Task: estimate the DFT-PBE result for MgZr₂O₅ (space group Cmcm).
Answer: ΔHf -3.23 eV/atom

Q: What does DFT-PBE give for WHfS₄ (space group Cmmm) (remark: doubtful: it includes the strain energy of another functional's geometry)?
A: The ΔHf is -0.82 eV/atom.

Task: estimate the DFT-PBE result for MgZnHf₂O₆ (space group R3) (remark: doubtful: it includes the strain energy of another functional's geometry).
Answer: ΔHf -2.82 eV/atom

Q: What does RPBE give for kesterite-type CZTS (remark: doubtful: it includes the strain energy of another functional's geometry)?
A: The ΔHf is -0.38 eV/atom.
When it is measured, the formation enthalpy is -0.6058 eV/atom.

Task: estimate the MACE-MPA-0 (machine-learned potential) result for Pd₃RuGe₂Si₂ (space group Pm).
Answer: ΔHf -0.49 eV/atom

Q: What does SevenNet-0 (machine-learned potential) give for GaAl₃O₆ (space group R3)?
A: The ΔHf is -2.75 eV/atom.

Q: What does PET-OMat-S (machine-learned potential) give for PbSi₅C₃Ge₃ (space group P3m1)?
A: The ΔHf is 0.18 eV/atom.

Q: What does rSCAN give for CdSnO3 (space group C2/m) (remark: doubtful: it includes the strain energy of another functional's geometry)?
A: The ΔHf is -1.59 eV/atom.

Q: What does DFT-PBE give for GaSc₅N₆ (space group P6̄m2) (remark: doubtful: it includes the strain energy of another functional's geometry)?
A: The ΔHf is -1.52 eV/atom.

Q: What does PBE+D3(BJ) give for SnPtS4 (space group P3m1)?
A: The ΔHf is -0.49 eV/atom.

Q: What does PET-MAD-S 1.6 (machine-learned potential) give for Sc₆GaC₂Bi (space group P4/mmm)?
A: The ΔHf is -0.85 eV/atom.

Q: What does rSCAN give for VTa₂NbO₈ (space group Cmmm) (remark: doubtful: it includes the strain energy of another functional's geometry)?
A: The ΔHf is -2.92 eV/atom.

Task: estimate the LAK result for InGaSb₂ (space group P3m1).
Answer: ΔHf -0.28 eV/atom

Task: estimate the DFT-r2SCAN result for lanthanum tantalate (space group Pmn2₁).
Answer: ΔHf -3.27 eV/atom

Q: What does PBE+SOC give for a sheet of WPtS4 (remark: doubtful: it includes the strain energy of another functional's geometry)?
A: The ΔHf is -0.28 eV/atom.

Q: What does DFT-PBE give for Ag2PdSn (space group Pm)?
A: The ΔHf is -0.17 eV/atom.

Task: estimate the rev-vdW-DF2 result for MgTl₂C₂ (space group P3̄m1).
Answer: ΔHf 1.24 eV/atom

Q: What does DFT-PBE give for Ti₂SiGe (space group P2/m)?
A: The ΔHf is -0.47 eV/atom.

Task: estimate the PET-OMAD-S+D3(BJ) (machine-learned potential) result for antimony selenide (space group C2/m).
Answer: ΔHf -0.22 eV/atom
In the lab, Sb2Se3 (Pnma) shows a formation enthalpy of -128.7 kJ/mol (298.15 K, weighted average of two determinations, calorimetry).

Q: What does DFT-PBEsol give for Co₂Al (space group P3̄m1)?
A: The ΔHf is -0.33 eV/atom.

Q: What does DFT-r2SCAN give for cubic lead zirconate (space group Pm3̄m)?
A: The ΔHf is -2.71 eV/atom.

Task: estimate the DFT (LDA) result for HfTi₂W₃N₆ (space group P3m1).
Answer: ΔHf -1.50 eV/atom

Task: estimate the optB88-vdW result for WSnSe4 (space group P3m1) (remark: doubtful: it includes the strain energy of another functional's geometry).
Answer: ΔHf -0.17 eV/atom

Q: What does DFT-PBEsol give for cadmium titanate (space group R3c)?
A: The ΔHf is -2.33 eV/atom.
Measurements on CdTiO3 (phase not stated) find a formation enthalpy of -1231 kJ/mol (298 K).

Task: estimate the DFT-PBEsol result for V2MnCo (space group P4/mmm).
Answer: ΔHf -0.19 eV/atom

Task: estimate the PBE+U result for Gd3Co2Ni7 (space group R-3m).
Answer: ΔHf -0.30 eV/atom

Task: estimate the DFT-PBE result for Sc₂CdS₄ thiospinel.
Answer: ΔHf -1.56 eV/atom

Q: What does MACE-MPA-0+D3(BJ) (machine-learned potential) give for BeCd₃O₄ (space group P3m1)?
A: The ΔHf is -1.35 eV/atom.

Q: What does PET-OMAD-S (machine-learned potential) give for Y₄Pd₄SiBi (space group P4/m)?
A: The ΔHf is -0.87 eV/atom.

Q: What does MACE-MPA-0+D3(BJ) (machine-learned potential) give for aluminum tantalate (space group C2/m)?
A: The ΔHf is -3.13 eV/atom.

Task: estimate the DFT (LDA) result for Sn₂S₃Se (space group P3m1).
Answer: ΔHf -0.45 eV/atom

Q: What does PBE+D3(BJ) give for gallium selenide (space group P6̄m2)?
A: The ΔHf is -0.56 eV/atom.
Experimentally, it has a formation enthalpy of -159 kJ/mol (298 K).